DFT results

Crystal & Symmetry & Theory & Bulk elastic modulus [GPa] & experimental value \\
\hline
Cr$_2$CdC & R3m, rhombohedral & GGA-PBEsol & 170 & - \\
Sn4S3Te & C2/m & PET-OMat-S (machine-learned potential) & 50 & - \\
Zn$_6$TiO$_8$ & Fm$\bar{3}$m, cubic & rigid-ion Morse (force field) & 154 & - \\
Sr$_2$VInAl$_2$S$_8$ & P$\bar{4}$2m, tetragonal & r²SCAN & 37 & - \\
Na$_2$Zn$_2$GeSn & P$\bar{6}$m2, hexagonal & PET-OMat-S (machine-learned potential) & 36 & - \\
CaFeSb$_2$O$_6$ & R3, rhombohedral & MACE-MPA-0 (machine-learned potential) & 86 & - \\
SiAs & R3m, rhombohedral & r2SCAN+D3(BJ) & 39 & - \\
Hf2Pt2GaBi & P-4m2 & r²SCAN & 147 & - \\
cubic TiC & - & PET-MAD-S 1.6 (machine-learned potential) & 247 & bulk modulus = 240 GPa \\
Ni$_6$BBi$_2$ & Fm$\bar{3}$m, cubic & GGA-PBEsol & 157 & - \\
ThOI$_2$ & R3m, rhombohedral & rev-vdW-DF2 & 40 & - \\
Hf$_2$VMoN$_2$ & Amm2, orthorhombic & PET-OMat-S (machine-learned potential) & 215 & - \\